Calculated properties

## 6H-Ba3CaIr2O9 [C2/c, no. 15]
r²SCAN results
ΔHf: -2.2 eV atom⁻¹

## CsMn2P2 [I4/mmm]
r²SCAN results
ΔHf: -0.7 eV atom⁻¹

## Ba4LaRu3O12 [C2/m]
r²SCAN results
ΔHf: -2.3 eV atom⁻¹

## V3Sn [Pm-3n]
r²SCAN results
ΔHf: -0.1 eV atom⁻¹
measured: formation enthalpy = -66.9 kJ/mol (cubic, 298 K)

## RbZnBP2O8 [P-1, no. 2]
r²SCAN results
ΔHf: -2.4 eV atom⁻¹

## MgAu2O4 [I41/a]
r²SCAN results
ΔHf: -1.0 eV atom⁻¹

## CoHC5O4 [C2/m]
r²SCAN results
ΔHf: -0.7 eV atom⁻¹

## Pb5Zr3Ti2O15 [Cm, no. 8]
r²SCAN results
ΔHf: -2.6 eV atom⁻¹

## NdVO3 [P-1, no. 2]
r2SCAN+U results
ΔHf: -3.2 eV atom⁻¹

## Li2HfO3 [C2/c, no. 15]
r²SCAN results
ΔHf: -3.0 eV atom⁻¹
measured: formation enthalpy = -1774 kJ/mol (monoclinic, 298 K)

## Ag2MgGeO4 [I-4, no. 82]
r²SCAN results
ΔHf: -1.5 eV atom⁻¹

## Sr2Pd3O8 [R-3m, no. 166]
r²SCAN results
ΔHf: -1.4 eV atom⁻¹

## knorringite (Mg3Cr2Si3O12)
r2SCAN+U results
ΔHf: -2.9 eV atom⁻¹

## In4Se3S2 [C2/m, no. 12]
r2SCAN+rVV10 results
ΔHf: -0.6 eV atom⁻¹

## YOF [P21/c]
r²SCAN results
ΔHf: -4.2 eV atom⁻¹
measured: YOF (R-3m): formation enthalpy = -1235 kJ/mol, or -4.266 eV/atom (powder, 298 K, oxide melt drop solution calorimetry)

## ThSbTe [P4/nmm, no. 129]
r2SCAN+rVV10 results
ΔHf: -1.2 eV atom⁻¹